## BiSb7 (R3m)
HSE03 results
calculated occupied-unoccupied gap: 0.021 eV

## Hf2TiVO8 (Cm)
PBE results
remark: doubtful
directionally averaged hole effective mass (harmonic mean): 6.767 m_0

## Zn5Se4Te (R3m)
LDA results
volume: 22.7 A^3/atom

## Ge3SSeTe (Cm), (010) surface, 10.0 Å film
rev-vdW-DF2 results
E_vac − E_VBM: 5.17 eV

## CuSnO2 (P4mm), sheet, number of layers: 3
PBE+D3(BJ) results
mean nearest-neighbour distance: 2.023 angstrom
z_max − z_min of the atomic positions: 10.25 angstrom

## Mg3CdF8 (P2/m)
r2SCAN results
unit-cell parameter a: 4.711 angstrom
lattice constant b: 3.122 angstrom
c: 9.656 angstrom

## half-Heusler LuNiSb (110) (F-43m), 8.7 Å thick film
r2SCAN results
remark: doubtful: it includes the strain energy of another functional's geometry
surface energy σ: 1.46 J/m2

## o-SiP, sheet, 1 ML
MACE-MPA-0+D3(BJ) (machine-learned potential) results
formation energy per atom: -0.06 eV per atom

## InGa4AlN6 (010) (Cm), 4.9 Å thick film
LDA results
electron affinity (EA): 4.65 eV

## Ti2AsPCl2 (Pm), sheet, number of layers: 2
LDA results
calculated Eg: 0.51 eV

## AlIn3P4 (P-43m), Al_In[0], 32-site supercell
PBEsol+D3 results
calculated maximum bandgap in the neighbourhood of the Fermi energy: 1.334 eV
calculated occupied-unoccupied gap: 1.334 eV
experiment: AlIn3P4 (alloy, P63mc): band gap 2.05 eV (nanostructure, 300 K, cathodoluminescence)

## antifluorite Mg2Si (111), 11.0 Å thick film
RPBE results
E_vac − E_VBM: 3.23 eV

## In4Se3S (Cm), sheet, 1 ML
PBE+D3(BJ) results
directionally averaged hole effective mass (harmonic mean): 3.671 m_0

## CsH2PO4 (P21/m), neutral O interstitial, 32-atom cell
LDA results
net magnetic moment of the simulation cell (spin only): 2 Bohr magnetons

## InGaSb2 (P3m1), neutral Ga-on-In antisite (site 2 of 3), 36-atom cell, from the pure elements
PBE results
remark: doubtful: it includes the strain energy of another functional's geometry
defect formation enthalpy ΔHf: -0.44 eV

## MgZnSiO4 (Imma), In_Si, substitution level 1/8
r2SCAN results
net magnetic moment of the simulation cell (spin only): 0.999 Bohr magnetons
largest local magnetic moment (spin contribution): 0.056 Bohr magnetons

## HfSn2 (0001) (P6_222), 10.3 Å thick film
PBE results
density of states within about 0.2 eV of the Fermi energy: 0.681 states/eV per atom

## Al2PAs (R3m), P_As[0], 28-atom supercell under +4.5% (0001) biaxial strain ({111} of the parent cubic lattice), pure-element chemical potentials
SevenNet-0 (machine-learned potential) results
defect formation enthalpy ΔHf: -0.18 eV

## AuIn4 (110) (Ccce), 5.7 Å thick film
PBE results
density of states within about 0.2 eV of the Fermi energy: 0.574 states/eV per atom

## RbSbF6 (11-20) (R-3), 11.6 Å thick film
HSEsol results
calculated smallest direct gap: 7.599 eV

## TiMoN2 (P-6), Hf_Ti (site 1 of 3), 16.7% Hf doping
PBEsol results
density of states within about 0.4 eV of the Fermi energy: 0.191 states/eV per atom

## WMoVS6 (Cm)
r2SCAN+D3(BJ) results
volume: 17.5 A^3/atom

## Ge3SiO8 (P2), Vac_O[0] (site 2 of 4), 24-site supercell
SCAN results
calculated maximum bandgap in the neighbourhood of the Fermi energy: 1.798 eV
calculated occupied-unoccupied gap: 1.798 eV

## MoRu (P-6m2), Ru_Mo[0], Ru-rich environment, 36 atoms per supercell
PBE results
defect formation enthalpy ΔHf: -0.31 eV

## Sn2SiGeO8 (Pmmm)
SCAN results
formation energy per atom: -2.00 eV per atom

## HfZrO4 (100) (Pmmn), 7.1 Å thick film
PBE results
E_vac − E_VBM: 5.93 eV

## MgCdS2 (P3m1), (11-20) surface, 4.0 Å film
r2SCAN+D4 results
E_vac − E_VBM: 6.72 eV

## In4Ga4Sb7As (Pm)
PET-MAD-S 1.6 (machine-learned potential) results
polycrystalline longitudinal sound velocity: 3.762 km s⁻¹
transverse sound velocity vt of the polycrystalline aggregate: 2.097 km s⁻¹
Debye characteristic temperature from elastic data: 220.9 K

## delta′-Ti2N (I4_1/amd), O_i[0], 30-site supercell
LDA results
density of states within about 0.4 eV of the Fermi energy: 0.481 states/eV per atom

## wolframite InTaO4 (P2/c)
HSE06@PBE results
calculated maximum bandgap in the neighbourhood of the Fermi energy: 5.511 eV
calculated occupied-unoccupied gap: 5.511 eV

## HfZrS4 (010) (P2_1/m), 3.8 Å thick film
PBEsol results
E_vac − E_VBM: 6.41 eV

## Ga4AlAs5 (11-20) (Cm), 6.0 Å thick film
r2SCAN results
E_vac − E_VBM: 5.34 eV